First-principles data

C$_7$H$_8$O$_2$Te [P-1] (at a pressure of 4 GPa) was studied in r2SCAN+D3(BJ), where its V/N equals 8.8 Å3/atom. Al$_2$SbBi [P-4m2] was studied in PBEsol, where its V/N equals 30.6 Å3/atom. Within r2SCAN, In$_4$Ag$_4$Se$_5$S$_3$ [P1] (-2% isotropic strain within the (001) plane) is found to have a V/N of 26.3 Å3/atom. MgCa$_4$SrSe$_6$ [C2/m] was studied in HSE06, where its V/N equals 26.0 Å3/atom. AlCo$_7$ [Fm-3m] (-0.8% isotropic strain within the (001) plane) was studied in EAM (force field), where its V/N equals 11.7 Å3/atom. HfCaN$_2$ [Pmmn] was studied in PBEsol, where its V/N equals 15.4 Å3/atom. Within r2SCAN, GeSi5C6 [P-4m2] is found to have a V/N of 10.6 Å3/atom. Within MS-PBEl, Sc$_2$S$_2$Se [Immm] is found to have a V/N of 23.5 Å3/atom. Within PET-OMAD-S (machine-learned potential), Pb2Cd2SnS5 [I4mm] (+0.5% biaxial strain in the (110) plane) is found to have a V/N of 23.3 Å3/atom. Within r2SCAN, C54 titanium digermanide (uniaxially strained by +1% along [100]) is found to have a V/N of 15.9 Å3/atom. Measurements on unstrained TiGe2 (Fddd) find a volume of 15.97 Å³/atom (diffraction). Within PET-OMat-S+D3(BJ) (machine-learned potential), chalcopyrite zinc silicon arsenide (-3.6% isotropic strain within the (110) plane) is found to have a V/N of 20.4 Å3/atom. Within PET-OMat-S (machine-learned potential), Ir8Ag [I4/mmm] is found to have a V/N of 15.2 Å3/atom.